Calculated properties

PBEsol gives monoclinic Li2LuYSe4 (P2/m) a transverse speed of sound in a polycrystal of 2.285 km/s and an elastic Debye temperature of 270.0 K.

HSE06+D3 predicts that 3R-MoS2 (R3m) (-1% uniaxial strain along [1-100]) (remark: without LO-TO splitting) has a highest zone-center phonon frequency of 497 cm-1. Experimentally, unstrained MoS2 (P63/mmc) has a highest zone-centre phonon of 470 cm⁻¹ (300 K, infrared reflectivity).

HSE06+D3(BJ) predicts that CaFCl (R$\bar{3}$m) has a calculated band gap of 7.24 eV.

r2SCAN predicts that Bi2O2Se (I4/mmm) has a shear modulus (Hill average) of 27.45 GPa, a Young's modulus (Hill average) of 74.51 GPa, an elastic constant C11 of 168.1 GPa, an elastic constant C12 of 75.95 GPa and an elastic constant C13 of 45.54 GPa. In the lab, Bi2O2Se (I4/mmm) shows a Young's modulus of 59.9 GPa.

DD-RSH-CAM+SOC gives Zn$_{2}$CdRbKSe$_{4}$ (Cm) a calculated band gap of 2.85 eV.

PBEsol predicts that EuC$_{2}$ (I4/mmm) ((001)-plane biaxial strain: +3%, cell clamped out of plane) has a largest spin moment on one atom of 6.531 μB, an energy relative to the unstrained cell of 13.28 meV/atom and a mean in-plane stress, positive in tension of 4.222 GPa.

GW (G0W0 from r²SCAN) predicts that Be$_{2}$HgCdTe$_{4}$ (P3m1) has a calculated smallest direct gap of 1.476 eV.

PET-OMat-S (machine-learned potential) predicts that Bi$_{2}$CaAg$_{4}$ (R$\bar{3}$m) has an elastic constant C44 of 7.52 GPa, a Poisson's ratio (Hill average) of 0.415, a longitudinal speed of sound in a polycrystal of 2.681 km/s, a transverse speed of sound in a polycrystal of 1.021 km/s and an elastic Debye temperature of 120.0 K.

AM05 predicts that BiNa$_{2}$Cs (Fm$\bar{3}$m) has a bulk modulus of 15 GPa.

PBEsol predicts that AuIr$_{2}$ScB$_{2}$ (Cmmm) has a bulk modulus of 220 GPa.

r2SCAN gives Sr$_{2}$ZnAsBi (Cmc2$_{1}$) a volume of 31.1 Å³/atom.

PBEsol gives RbCsHOBr (Cm) (remark: doubtful) a hole mass (harmonic mean over directions) of 2.504 m_e.

PBEsol gives CdMgTe$_{2}$ (P$\bar{4}$m2) a mean lattice thermal conductivity at 300 K of 5.007 W/(m K), a lattice thermal conductivity across the c axis at 300 K of 5.191 W/(m K), a lattice thermal conductivity along the c axis at 300 K of 4.639 W/(m K) and a mean lattice thermal conductivity at 300 K with a single isotope of each element of 5.104 W/(m K).

PBEsol predicts that GaTlAg$_{2}$O$_{4}$ (P$\bar{3}$m1) has a lowest optical phonon at the zone centre (negative if imaginary) of 22.78 cm⁻¹.

PBEsol gives Zn$_{4}$BeSeTe$_{4}$ (Imm2) ((001) plane strained biaxially by -0.75%) an energy relative to the unstrained cell of 0.682 meV/atom and a mean in-plane stress, positive in tension of -0.577 GPa.

WC gives In$_{2}$PSb (R3m) a density of states within about 0.2 eV of the Fermi level of 0.056 states/eV per atom.

HSE12s predicts that D03-ordered AlFe$_{3}$ ((001) plane strained biaxially by +1%) (remark: doubtful: the cells may be in different spin or electronic states, so their differences needn't come from the stated change) has a net magnetic moment of 2.19 μB/atom. In experiments on unstrained AlFe3 (Fm-3m), the saturation moment per atom is 1.3 μB.

HSE06 predicts that Fe$_{3}$Ge (Pm$\bar{3}$n) has a volume of 12.8 Å³/atom. Experiment gives Fe3Ge (P63/mmc) a volume of 12.21 Å³/atom (diffraction).

PBEsol predicts that CuNiMg$_{4}$ (I422) has a volume of 17.1 Å³/atom.

PBEsol predicts that Al$_{3}$As$_{2}$N (Cmc2$_{1}$) has a calculated band gap of 1.45 eV.

PBEsol predicts that GaInAg (Ima2) has a longitudinal speed of sound in a polycrystal of 3.521 km/s, a transverse speed of sound in a polycrystal of 1.638 km/s and an elastic Debye temperature of 203.3 K.

optPBE-vdW predicts that AgPd$_{2}$V (P4/mmm) has a formation energy of -0.17 eV/atom.

WC predicts that Sn$_{2}$AgSc (P4/mmm) has a calculated band gap of 0.00 eV.

HISS+SOC gives Li$_{4}$Na$_{2}$PSb (Pmm2) a lowest optical phonon at the zone centre (negative if imaginary) of 82.35 cm⁻¹.